| Formula | Symmetry | Case | expt. | Functional | Remark | Result |
|---|---|---|---|---|---|---|
| ordered AlSe0.5S0.5 | R3m | - | - | PBE+D3(BJ) | - | calculated band gap 1.24 eV |
| ordered Na0.5Li0.5TaO3 | R3 | uniaxially strained by -0.75% along [0001] | - | PBE | - | lattice constant a 5.408 Å; lattice constant c 13.79 Å; density 6.957 g/cm³; mean distance to the nearest neighbour 2.003 Å; shortest distance from Na to its first shell of neighbours 2.319 Å; longest distance from Na to its first shell of neighbours 2.587 Å |
| LaMnMg2 | P4/mmm | - | - | PBEsol | - | magnetic moment 0.90 μB/atom |
| Ca-Hf-Ag-Sn compound CaHfAg2Sn4 | P4/mmm | - | - | PBEsol | - | lattice constant a 4.534 Å; lattice constant c 8.539 Å; density 8.601 g/cm³; mean distance to the nearest neighbour 3.080 Å; shortest distance from Ag to its first shell of neighbours 3.044 Å; longest distance from Ag to its first shell of neighbours 3.206 Å |
| Al3P2As | P3m1 | - | - | PBEsol+D3(BJ)-ATM | - | volume 20.8 Å³/atom |
| Ni-Mn-In compound Ni2MnIn | P4_2/mmc | - | Ni2MnIn (Fm-3m): volume 13.96 Å³/atom (diffraction) | SevenNet-0 (machine-learned potential) | - | volume 14.1 Å³/atom |
| indium digermanate | Fd-3m | -1% (001) biaxial strain | - | r2SCAN | - | density 7.063 g/cm³; mean distance to the nearest neighbour 1.939 Å; shortest distance from In to its first shell of neighbours 2.103 Å; longest distance from In to its first shell of neighbours 2.103 Å; strain normal to the (001) plane 0.658 % |
| dinickel germanide | P6_3/mmc | under 5 GPa | - | PBE | - | change in volume -2.614 % |
| hafnium germanate | Cmmm | - | HfGeO4 (I41/a): bulk modulus 242 GPa (high-pressure angle-dispersive powder X-ray diffraction) | PBEsol | - | bulk modulus 228 GPa |
| Ga2Ge2O7 | Fd-3m | - | - | PBE | - | elastic constant C44 14.35 GPa; Poisson's ratio (Hill average) 0.385 |
| Co2Cl3Br3 | - | sheet | - | r2SCAN | without LO-TO splitting | highest zone-center phonon 352 cm-1 |
| NbTa | Cmmm | on the lattice of NbW | unstrained Nb0.5Ta0.5 (alloy, Im-3m): Debye temperature 261 K | PET-MAD-S 1.6 (machine-learned potential) | - | shear modulus (Hill average) 27.18 GPa; Young's modulus (Hill average) 76.72 GPa; Poisson's ratio (Hill average) 0.411; longitudinal speed of sound in a polycrystal 3.665 km/s; transverse speed of sound in a polycrystal 1.422 km/s; elastic Debye temperature 187.0 K |